We ran HSE06 on IrLi4O4 (space group #47) and found that its Eg (HSE06) is 1.41 eV.
We ran HSE06 on CuCa2O2Cl2 (space group #139) and found that its Eg (HSE06) is 3.05 eV. Measurements on CuCa2O2Cl2 (I4/mmm) find a band gap of 2.0 eV (single crystal, 77 K, scanning tunnelling spectroscopy).
We ran HSE06 on FeLiO2 (space group #26) and found that its Eg (HSE06) is 4.73 eV.
We ran HSE06 on MnOF (space group #92) and found that its Eg (HSE06) is 2.12 eV.
When NiCs2O2 (space group #139) is calculated with HSE06, the Eg (HSE06) is 4.21 eV.
We ran HSE06 on PaOF3 (space group #167) and found that its Eg (HSE06) is 5.03 eV.
We ran HSE06 on VFeCoO4 (space group #74) and found that its Eg (HSE06) is 2.15 eV.
When Fe2Ba3O6 (space group #139) is calculated with HSE06, the Eg (HSE06) is 2.99 eV.
When spinel CoNi2O4 (space group #227) is calculated with HSE06, the Eg (HSE06) is 0.12 eV.
We ran HSE06 on MnAgF3 (space group #167) and found that its Eg (HSE06) is 2.79 eV.
When VOF (space group #31) is calculated with HSE06, the Eg (HSE06) is 2.22 eV.
When NiDy2BaO5 (space group #62) is calculated with HSE06 (remark: 4f levels left out), the Eg (HSE06) is 3.38 eV.